Pd4PbGeAs2 (space group No. 44) / r2SCAN+rVV10 / volume per atom 18 A^3/atom
La5Sn3 (space group No. 140) / PBE / volume per atom 33 A^3/atom
CdP2O6 (space group No. 82) / r²SCAN / volume per atom 19 A^3/atom [experiment: CdP2O6 (C2/c): volume = 13.41 Å³/atom (296 K, diffraction)]
SrSi2O5 (space group Pmn21) / r2SCAN+rVV10 / volume per atom 14 A^3/atom
SrBiTaO6 (space group No. 149) / PBE / volume per atom 16 A^3/atom
SrYS2 (space group No. 166) / r²SCAN / volume per atom 24 A^3/atom
HfV2C (space group No. 129) / r2SCAN+rVV10 / volume per atom 13 A^3/atom
EuNbF6 (space group R-3m) / r²SCAN / volume per atom 21 A^3/atom
BaAcPd2P2 (space group No. 4) / r²SCAN / volume per atom 24 A^3/atom
NaBaAl4O6N (space group No. 216) / r²SCAN / volume per atom 12 A^3/atom
NaBaSb (space group P-62m) / r2SCAN+rVV10 / volume per atom 35 A^3/atom
YBiCl6 (space group No. 38) / r2SCAN+rVV10 / volume per atom 24 A^3/atom
Pt2InSn2 (space group No. 186) / r²SCAN / volume per atom 21 A^3/atom
IrSb (space group P63/mmc) / r²SCAN / volume per atom 20 A^3/atom
Li2PbZnO4 (space group Pc) / r2SCAN+rVV10 / volume per atom 12 A^3/atom
Rb2CF6 (space group No. 121) / PBE / volume per atom 21 A^3/atom